Task: estimate the r2SCAN+U result for PbBiNi2O6 (lead bismuth nickel oxide) (#146).
Answer: volume 12.0 Å³/atom

Q: What does DFT-r2SCAN give for Sc17RuMo3O36 (scandium ruthenium molybdenum oxide) (#1) (remark: the magnetic order is undecided)?
A: The largest atomic moment is 1.68 μB, the magnetisation is 0.05 T and the lead of parallel spins over the best other order is 0.0 meV per magnetic atom.

Q: What does DFT-HSE06 give for In2Se2S (#109)?
A: The calculated least direct gap is 2.35 eV.

Q: What does DFT-r2SCAN give for intermetallic ZrPt8 (#139)?
A: The elongation of the equilibrium shape is 1.09, the flatness of the equilibrium shape is 1, the share of the equilibrium shape on its main form of face is 53.8 %, the mean surface energy of the equilibrium shape is 1.89 J/m², the formation energy of a 5 nm particle is -0.307 eV per atom and the sphericity of the equilibrium shape is 0.94.

Q: What does DFT-r2SCAN give for ZrMoN (zirconium molybdenum nitride) (#129)?
A: The shear modulus is 145 GPa and the Young's modulus is 367 GPa.

Q: What does DFT-r2SCAN give for La3Ni2Si3 (lanthanum nickel silicide) (#63)?
A: The volume is 21.1 Å³/atom.

Task: estimate the r2SCAN+U result for Sr3Fe2O5 (strontium iron oxide) (#71).
Answer: density 5.18 g/cm³ and energy above competing phases 15 meV/atom

Task: estimate the DFT-r2SCAN result for intermetallic TmCuAl (#189).
Answer: bulk modulus 95 GPa

Task: estimate the BEEF-vdW, on RPBE's structures result for the (0001) surface of Mn5Ge (P-3m1) (slab: large) (remark: relaxed again to a volume 13% smaller than its try's).
Answer: adsorption energy of H by BEEF-vdW -0.25 eV, adsorption energy of CH3 by BEEF-vdW 0.34 eV and adsorption energy of H less that of CH3 by BEEF-vdW -0.59 eV

Q: What does a hybrid's calculation of manganese's light (HSE06 ΔSCF on r2SCAN+U's structure, scaled to measurement) give for CdZn2S3 (cadmium zinc sulfide) (#36)?
A: The energy of Mn²⁺'s emission is 2.203 eV.

Task: estimate the DFT-r2SCAN result for Ra4SrAu2O8 (radium strontium gold oxide) (#139).
Answer: net moment 0.00 μB/atom

Task: estimate the r2SCANh result for Sr16TiGe15O48 (Fm-3m).
Answer: calculated band gap 2.43 eV

Q: What does DFT-r2SCAN give for Pd5B2 (palladium boride) (#15) (face: (1 0 0))?
A: The share of the equilibrium shape on {100} is 4 %.

Task: estimate the DFT-r2SCAN result for BaAs2P (100) (#12).
Answer: surface energy 0.50 J/m2

Task: estimate the HSEsol result for Cs8Sm7ScGe8Se32 (P1) (remark: 4f levels left out).
Answer: calculated band gap with spin-orbit coupling 2.43 eV

Task: estimate the RPBE result for the (51-1) surface of Pd8Au2Al (C2/m) (remark: on (51−1), next to Au and Pd).
Answer: energy of H2's fragments side by side in RPBE -0.69 eV